Pd$_{9}$Ti$_{7}$Sb$_{9}$ (space group C2) | r2SCAN | volume: 21.0 Å³/atom
SnWO4 (space group P21/c) | r2SCAN | volume: 11.6 Å³/atom [experiment: SnWO4 (Pnna): volume 13.65 Å³/atom (diffraction)]
Al$_{4}$Ca$_{3}$ (space group Immm) | r²SCAN+rVV10 | volume: 25.1 Å³/atom
TiO2 (space group C2/m) | HSE06 | theoretical band gap: 4.22 eV [experiment: TiO2 (TiO2(B)): band gap 3.0 eV (n-type)]
Tc2Os3C (space group P-6m2) | r2SCAN | density: 17.06 g/cm³ | energy above competing phases: 39 meV/atom | cohesive energy: 7.45 eV/atom | states at Fermi level: 0.46 per eV per atom
Cu$_{10}$SrO$_{6}$ (space group P2$_{1}$/c), temperature: 300 | Boltzmann equation in PET-MAD, on a structure that the potential relaxed and DFT didn't | share of the lattice thermal conductivity that is tunnelling between modes at 300 K by the Boltzmann equation in a learned potential: 41.61 % | share of the heat-carrying phonons' scattering that is by four-phonon collisions at 300 K by the Boltzmann equation in a learned potential: 14.1 % | free path beyond which half of the heat is carried at 300 K by the Boltzmann equation in a learned potential: 7.5 nm | lattice thermal conductivity along a at 300 K by the Boltzmann equation in a learned potential: 1.25 W/(m K) | lattice thermal conductivity along b at 300 K by the Boltzmann equation in a learned potential: 0.98 W/(m K) | lattice thermal conductivity along c at 300 K by the Boltzmann equation in a learned potential: 1.01 W/(m K)
Al$_{3}$RuRe$_{4}$ (space group P4/mmm) | time-dependent r²SCAN | main peak of electron energy loss by TDDFT: 25.2 eV
alpha-IrV (space group Cmmm), (1 1 0) surface | r2SCAN | surface energy: 2.57 J/m2
TlBiTe2 (space group Fd-3m) | r²SCAN+rVV10 | formation energy: -0.34 eV/atom
SnIn$_{2}$ (space group P$\bar{3}$m1), (10$\bar{1}$3) surface | r²SCAN+rVV10 | work function: 4.05 eV
Sr2AuSi3 (space group Fmmm) | r²SCAN, with independent particles | film's extinction coefficient k at 365 nm: 2.24 | film's refractive index n at 365 nm: 2.86
AlIn$_{3}$LiAs$_{3}$Se$_{2}$ (space group Imm2) | TASK | theoretical excess of the least direct gap over the band gap in TASK: 0.00 eV